Within DFT (r2SCAN), Ba2SnTiO6 (barium tin titanium oxide) (P4/mmm, #123) is found to have a lattice parameter a of 4.074 Å, a unit-cell edge length c of 8.114 Å, a density of 6.623 g/cm³, an average nearest-neighbor distance of 2.172 Å, a distance from tin to the closest atom in its first coordination shell of 2.037 Å and a d_max from Sn to its first coordination shell of 2.101 Å.
Within DFT-PBE, ordered CdS0.8Se0.2 (R3m, #160) (pressure: 2 GPa) is found to have an electron effective mass of 0.11 m₀.
Lu (P63/mmc) was studied in DFT (r2SCAN), where its atomic volume equals 29.1 A^3/atom. In the lab, it shows a volume of 29.69 Å³/atom (diffraction).
BaYCu2O5 (P4/mmm) was studied in DFT (r2SCAN), where its atomic volume equals 12.3 A^3/atom.
Within PBE+D3(BJ), ordered W0.5Mo0.5SSe (P3m1, #156) (+1% uniaxial strain parallel to [11-20]) is found to have a calculated direct band gap of 1.408 eV. Experiment gives W0.5Mo0.5SSe (alloy, P63/mmc) an optical gap of 1.74 eV (nanostructure, UV-Vis absorbance).
Within CHGNet 0.3.0 (machine-learned potential), SrFeCO2 (P4/mmm, #123) is found to have a bulk modulus B of 89 GPa.
Within MACE-MPA-0 (machine-learned potential), ordered Mg0.25Zn0.75O (Pm, #6) is found to have a formation energy from the elements of -1.87 eV atom⁻¹.
Within RPBE, copper(I) tetrafluoroborate (Cmcm, #63) (remark: doubtful) is found to have a hole effective mass (harmonic mean over directions) of 8.128 m₀.